Computed values

According to PBEsol, hexagonal TiCu$_{2}$ (P6/mmm, no. 191) has a mean atomic volume of 12.8 Å³/atom.
According to HSE06, monoclinic Sr$_{2}$Ta$_{2}$O$_{7}$ (C2/m, no. 12) has a mean atomic volume of 17.8 Å³/atom. When Sr2Ta2O7 (Cmc21) is measured, the volume is 13.84 Å³/atom (diffraction).
According to r2SCAN, tetragonal Mg$_{2}$CuGaSe$_{4}$ (I$\bar{4}$2m, no. 121) (+0.8% uniaxial strain along [110]) has a mean atomic volume of 24.1 Å³/atom.
At the PET-OMAD-S (machine-learned potential) level, rhombohedral Sn$_{4}$STe$_{3}$ (R$\bar{3}$m, no. 166) (-1% uniaxial strain along [11-20]) shows a mean atomic volume of 28.9 Å³/atom.
At the MACE-MPA-0 (machine-learned potential) level, monoclinic La$_{2}$AuZnAg$_{2}$ (Cm, no. 8) shows a mean atomic volume of 24.5 Å³/atom.
At the PET-OMat-S (machine-learned potential) level, hexagonal Ta$_{2}$GeC (P6$_{3}$/mmc, no. 194) shows a mean atomic volume of 14.3 Å³/atom.
At the PET-OMAD-S (machine-learned potential) level, Sc3InGaN5 (Imm2) shows a mean atomic volume of 11.1 Å³/atom.
According to PET-OMat-S (machine-learned potential), rhombohedral AlBN$_{2}$ (R3m, no. 160) (at 4.5 GPa) has a mean atomic volume of 8.2 Å³/atom.